GGA-PBE predicts that rutile germanium(IV) oxide ((001) in-plane biaxial strain of -1%) (remark: without LO-TO splitting) has a maximum zone-center phonon frequency (no LO-TO splitting) of 804 cm^-1. In the lab, unstrained GeO2 (rutile-type, P42/mnm) shows a highest zone-centre phonon of 873 cm⁻¹ (300 K, micro-Raman spectroscopy).
GGA-PBEsol predicts that zinc-blende gallium mononitride in F-43m, cubic ((001) in-plane biaxial strain of +1.6%) (remark: without LO-TO splitting) has a maximum zone-center phonon frequency (no LO-TO splitting) of 526 cm^-1. In experiments on unstrained GaN (F-43m), the highest zone-centre phonon is 552 cm⁻¹.
GGA-PBEsol predicts that hexagonal diamond Si in P63/mmc (remark: without LO-TO splitting) has a maximum zone-center phonon frequency (no LO-TO splitting) of 504 cm^-1. Experimentally, it has a highest zone-centre phonon of 516 cm⁻¹ (4-layer polytype, powder, Raman at room temperature).
r²SCAN gives cubic CaY in Pm-3m, cubic (-3% axial strain in the [110] direction) (remark: without LO-TO splitting) a maximum zone-center phonon frequency (no LO-TO splitting) of 181 cm^-1.
GGA-PBE gives tetragonal ordered Sc0.5Al0.5N in P4/mmm, tetragonal (pressurized to 3 GPa) (remark: without LO-TO splitting) a maximum zone-center phonon frequency (no LO-TO splitting) of 629 cm^-1.
vdW-DF-C09 gives L10 PtPd in P4/mmm (-1.5% biaxial strain in the (001) plane) (remark: without LO-TO splitting) a maximum zone-center phonon frequency (no LO-TO splitting) of 210 cm^-1.
r²SCAN predicts that CsCl-type LiPd in Pm-3m (remark: without LO-TO splitting) has a maximum zone-center phonon frequency (no LO-TO splitting) of 384 cm^-1.
PBE+D3(BJ) gives 2H-stannic sulfide in P-3m1, trigonal ((0001) in-plane biaxial strain of +0.8%) (remark: without LO-TO splitting) a maximum zone-center phonon frequency (no LO-TO splitting) of 327 cm^-1. As measured, unstrained SnS2 (P-3m1) has a highest zone-centre phonon of 339 cm⁻¹ (single crystal, room-temperature far-infrared reflectivity).
MACE-MPA-0 (machine-learned potential) predicts that cubic caesium lead fluoride (remark: without LO-TO splitting) has a maximum zone-center phonon frequency (no LO-TO splitting) of 133 cm^-1.
BLYP predicts that a free-standing 2D crystal of carbon (C) (remark: without LO-TO splitting) has a maximum zone-center phonon frequency (no LO-TO splitting) of 1523 cm^-1.
GGA-PBEsol predicts that trigonal Mg2HgS2Se in P3m1, trigonal (constrained to the Cd2HgS2Se lattice) (remark: without LO-TO splitting) has a maximum zone-center phonon frequency (no LO-TO splitting) of 306 cm^-1.
GGA-PBEsol gives trigonal ordered In0.5Al0.5N in P3m1, trigonal (-3% axial strain in the [0001] direction) (remark: without LO-TO splitting) a maximum zone-center phonon frequency (no LO-TO splitting) of 728 cm^-1.